Zn2CdS3 (space group P3m1) / r²SCAN / calculated bandgap: 1.81 eV
Ti3C2Si (space group P6_3/mmc), -0.5% uniaxial strain along [1-100] / PBEsol / calculated bandgap: 0.00 eV; vs measured: unstrained Ti3C2Si (P63/mmc): band gap 0 eV (a metal, no gap)
Os2Hf (space group P6_3/mmc) / LDA / calculated bandgap: 0.00 eV; vs measured: band gap 0 eV (a metal, no gap)
ScYN2 (space group P4/mmm) / HSE06 / calculated bandgap: 0.95 eV
Cr2Te3 (space group R-3), -0.5% biaxial strain in the (11-20) plane / PBEsol / calculated bandgap: 0.00 eV
rock-salt YN (space group Fm-3m), -1.5% uniaxial strain along [110] / PBEsol / calculated bandgap: 0.00 eV; vs measured: unstrained YN (Fm-3m): band gap 1.5 eV
NbAgO3 (space group R3c) / BLYP / calculated bandgap: 2.16 eV; vs measured: NbAgO3 (phase not stated): band gap 2.7 eV
WSSe (space group P3m1) / PBE+D3(BJ) / calculated bandgap: 0.41 eV; vs measured: WSSe (P3m1): optical gap 1.9 eV (film, 1 layer, 0 K, photoluminescence)
GeSe, sheet, +0.75% biaxial strain in its plane / PBEsol / calculated bandgap: 0.95 eV
Al3SbP2 (space group Cc) / revTPSS / calculated bandgap: 1.20 eV
ZnGeCl6, atomically thin sheet, on the lattice of CdGeCl6 / PBEsol / calculated bandgap: 2.58 eV
Zn2KBO3Cl2 (space group R32), -0.8% biaxial strain in the (0001) plane / HSE06@PBE / calculated bandgap: 5.69 eV; vs measured: unstrained Zn2KBO3Cl2 (R32): optical gap 6.39 eV (UV absorption)
fluorite-type NiSi2, -2.4% biaxial strain in the (110) plane, other dimensions held / PBE / calculated bandgap: 0.00 eV
1T-HfSe2 (space group P-3m1) / HSE06 / calculated bandgap: 1.03 eV; vs measured: band gap 1.1 eV
Al2GaSb2As (space group Imm2), +0.5% biaxial strain in the (001) plane / PBE+D3 / calculated bandgap: 0.53 eV
HfBr2, atomically thin sheet / PBEsol / calculated bandgap: 0.79 eV
tetragonal TiBaO3 (space group P4mm), +2.4% biaxial strain in the (100) plane / HSEsol / calculated bandgap: 3.23 eV; vs measured: unstrained TiBaO3 (perovskite, P4mm): band gap 3.3 eV (approximate)
ordered Sc0.75Al0.25N (space group R-3m) / PBEsol (remark: doubtful: the gap is so narrow that the bands may be crossed or inverted) / calculated bandgap: 0.12 eV
Zn5CdS6 (space group P3m1) / LDA (VWN) / calculated bandgap: 1.46 eV
GaAs / PBE / calculated bandgap: 0.49 eV; vs measured: band gap 1.42 eV (zincblende, 300 K, spectroscopic ellipsometry)
BaSi (space group Cmcm), +1.5% biaxial strain in the (001) plane / PBEsol / calculated bandgap: 0.00 eV
Sn2OH2 (space group C2/m), +1.5% biaxial strain in the (010) plane, other dimensions held / HSE06@PBE / calculated bandgap: 0.79 eV
cubic AlF3, -1.5% uniaxial strain along [001] / PBE / calculated bandgap: 7.71 eV; vs measured: unstrained AlF3 (R-3c): band gap 11.0 eV (approximate value)
Pt3Zn3Sn2 (space group Pmm2) / r²SCAN / calculated bandgap: 0.00 eV
B2 NaF / PW91 / calculated bandgap: 5.79 eV; vs measured: NaF (phase not stated): band gap 11.5 eV (approximate, exciton absorption not clearly separated, optical absorption)
In2Al4PAs5 (space group Cm), on the lattice of Ga2Al4PAs5 / PBEsol / calculated bandgap: 1.36 eV
3R-WS2 (space group R3m), at 3 GPa / GFN1-xTB (tight binding) / calculated bandgap: 1.64 eV; vs measured: WS2 (3R, R3m) at ambient pressure: optical gap 2.07 eV
NbTaScLuO8 (space group P2), +4.5% biaxial strain in the (010) plane / LAK / calculated bandgap: 3.85 eV
SnGe2O6 (space group C222) / LDA / calculated bandgap: 2.47 eV
CdPbSTe (space group Pmmn) / B3LYP / calculated bandgap: 0.94 eV
Ta2LuYO8 (space group C2), +3% uniaxial strain along [010], other dimensions held / PBE0@PBE / calculated bandgap: 6.72 eV
In2NI (space group R3m) / r2SCAN+D3(BJ) / calculated bandgap: 0.37 eV